Simulation summary

1. CuPt-ordered In₀.₅Al₀.₅P (space group R3m, rhombohedral), (112̄0) slab, 4.0 Å film: HSE06@PBE calculated minimum direct energy gap 2.905 eV; vs lab value: In0.5Al0.5P (alloy, F-43m): smallest direct gap = 2.69 eV (film, 5 K)
2. InSe (space group R3m, rhombohedral), 2D slab, 3 layers: r2SCAN+D3(BJ) calculated minimum direct energy gap 1.252 eV; vs lab value: bulk InSe (rhombohedral, R3m): smallest direct gap = 1.35 eV
3. ordered Mg₀.₅Zn₀.₅O, film, in (001) orientation,, about 9 Å thick ({100} on the underlying cubic axes): HSE06@PBE calculated minimum direct energy gap 4.125 eV
4. B₂NP (space group R3m, rhombohedral), (112̄0) slab, 5.8 Å film: hybrid DFT (HSE06) calculated minimum direct energy gap 2.073 eV
5. rhombohedral NaNbO₃ (space group R3c, rhombohedral), (112̄0) slab, 5.5 Å film: DFT (LDA) calculated minimum direct energy gap 3.280 eV; vs lab value: bulk NaNbO3 (Pbcm): smallest direct gap = 4.45 eV (295 K, spectroscopic ellipsometry)
6. Ga₅AlP₆ (space group Cm, monoclinic), (010) slab, 17.3 Å film: HSE06@PBE calculated minimum direct energy gap 2.307 eV
7. 2H-SiC (space group P63mc), (10-10) surface, 8.0 Å film, hydrogen-capped: HSE06@PBE calculated minimum direct energy gap 4.234 eV; vs lab value: bulk SiC (3C, F-43m): smallest direct gap = 6.0 eV (298 K)
8. trigonal Te (space group P3₁21, trigonal), (0001) slab, 17.9 Å film: DFT (LDA) (remark: doubtful: the gap is so narrow that the bands may be crossed or inverted) calculated minimum direct energy gap 0.448 eV; vs lab value: bulk Te (hexagonal, P3121): band gap = 0.33 eV
9. ordered In₀.₅Al₀.₅N (space group Pna2₁, orthorhombic), (010) slab, 6.6 Å film: PBE+D3 calculated minimum direct energy gap 1.344 eV; vs lab value: In0.5Al0.5N (alloy, wurtzite, P63mc): optical gap = 2.56 eV (film, sputtered on sapphire, degenerate n-type 10^20-10^21 cm-3, Burstein-Moss shifted)
10. GeSiO4 (space group I41md): DFT (PBE) calculated minimum direct energy gap 3.112 eV
11. MgO, film, in (001) orientation,, about 8 Å thick, with S for the outermost O: DFT (LDA) calculated minimum direct energy gap 1.095 eV
12. In₂GaP₂As (space group Imm2, orthorhombic), (010) slab, 8.3 Å film: DFT (PBE) calculated minimum direct energy gap 0.948 eV
13. Cu₂S, film, in (001) orientation,, about 8 Å thick, with Au for the outermost Cu: hybrid DFT (HSE06) calculated minimum direct energy gap 1.944 eV
14. theta-Al₂O₃, (001) slab, 22.0 Å film: PBEsol+D3 calculated minimum direct energy gap 2.745 eV; vs lab value: bulk Al2O3 (R-3c): band gap = 8.8 eV
15. BiSbSeTe₂ (space group R3m, rhombohedral): PBE+D4 (remark: doubtful: the gap is so narrow that the bands may be crossed or inverted) calculated minimum direct energy gap 0.129 eV
16. Hf₃S₃Te₂Se (space group P31m, trigonal), 2D slab, 1 layer: DFT (r2SCAN) calculated minimum direct energy gap 1.175 eV